Calculated properties

Q: What does r2SCAN meta-GGA give for rhombohedral RbF3 in R-3m?
A: The ε_∞ (r2SCAN) is 1.98.

Q: What does r2SCAN meta-GGA give for trigonal Mo2FeRbO8 in P-3m1?
A: The magnetic moment is 0.0 μ_B/atom.

Task: estimate the r2SCAN+U result for tetragonal AuNiF5 in P4/mmm.
Answer: E_f -1.6 eV atom⁻¹

Task: estimate the r2SCAN meta-GGA result for rhombohedral BiNaF6 in R-3.
Answer: magnetic moment 0.0 μ_B/atom

Task: estimate the DFT (PBEsol) result for orthorhombic Cr3Mg2Li3O8 in F222.
Answer: mass density 4.27 g/cm^3

Task: estimate the r2SCAN meta-GGA result for LiCo3Rh4 in I4/mmm.
Answer: atomic volume 13 Å³/atom

Q: What does r2SCAN meta-GGA give for cubic PbYLi in F-43m?
A: The atomic volume is 24 Å³/atom.

Q: What does r2SCAN meta-GGA give for orthorhombic Rh5V3 in Amm2?
A: The E_f is -0.4 eV atom⁻¹.

Task: estimate the r2SCAN+rVV10 result for rhombohedral Mg2PCl in R-3m.
Answer: mass density 2.39 g/cm^3, ΔE vs. competing phases 110 meV/atom and cohesive energy 3.36 eV atom⁻¹

Q: What does r2SCAN linear response give for triclinic PdCoK2F6 in P-1?
A: The magnon bandwidth from linear-response theory is 7 meV, the Curie-Weiss temperature from linear response is 23 K, the magnon velocity from linear response is 1.1 km s⁻¹ and the mean-field T_N from linear-response exchange constants is 28 K.

Q: What does r2SCAN+rVV10 give for BaYbP2O6 in P312?
A: The magnetic moment is 0.0 μ_B/atom.

Task: estimate the HSE06 hybrid DFT result for monoclinic BiBaBS4 in P21/m.
Answer: calculated lowest direct bandgap 2.38 eV
Experimentally, BiBaBS4 (C2/m) has a band gap of 2.34 eV (experimental value quoted from Geng et al.).

Task: estimate the GW (G0W0@r2SCAN) result for trigonal CdKP7 in P321 (start: r²SCAN).
Answer: calculated energy gap 3.2 eV

Q: What does r2SCAN meta-GGA give for tetragonal RhRu2U in P4/mmm?
A: The atomic volume is 16 Å³/atom.

Q: What does r2SCAN+D4 give for rhombohedral Cd2P2Se6 in R-3?
A: The E_f is -0.4 eV atom⁻¹.

Q: What does r2SCAN with independent particles and HSE06's gap, where absorption reaches 1 per μm give for monoclinic Be4ZnO5 in P21 (gap: HSE06, wavelength: 589, thickness: 500)?
A: The absorption onset (α = 1 μm⁻¹) is 6.88 eV.

Q: What does DFT (PBEsol) give for hexagonal BeCaSi in P63/mmc (compare: mixture)?
A: The electronic band gap from the PBE functional revised for solids (PBEsol) is 0.00 eV.

Task: estimate the r2SCAN+rVV10 result for tetragonal TlCl in I41/amd.
Answer: mass density 6.70 g/cm^3, ΔE vs. competing phases 21 meV/atom and cohesive energy 3.03 eV atom⁻¹
In experiments on TlCl (Pm-3m), the density is 7004 kg/m³ (303 K) and the cohesive energy is 508 kJ/mol (heats of formation).

Task: estimate the r2SCAN+D3 result for Ti2N2BrCl in Pmm2.
Answer: magnetic moment 0.0 μ_B/atom

Q: What does r2SCAN meta-GGA give for Zr2FeP2 in P63/mmc (no spin)?
A: The E_f is -1.1 eV atom⁻¹.

Q: What does r2SCAN+U+rVV10 give for orthorhombic Mo2K3O2Cl8 in Fmmm?
A: The calculated energy gap is 0.0 eV.

Task: estimate the r2SCAN+rVV10 result for tetragonal NiKGe in P4/nmm.
Answer: calculated energy gap 0.0 eV

Task: estimate the r2SCAN meta-GGA result for hexagonal RhNiP in P-62m.
Answer: mass density 9.01 g/cm^3, ΔE vs. competing phases 71 meV/atom, cohesive energy 5.13 eV atom⁻¹ and DOS at E_F 0.42 per eV per atom

Q: What does r2SCAN+rVV10 give for cubic AuCa2Sb in Fm-3m (NSP calculation)?
A: The mass density is 6.42 g/cm^3 and the cohesive energy is 3.77 eV atom⁻¹.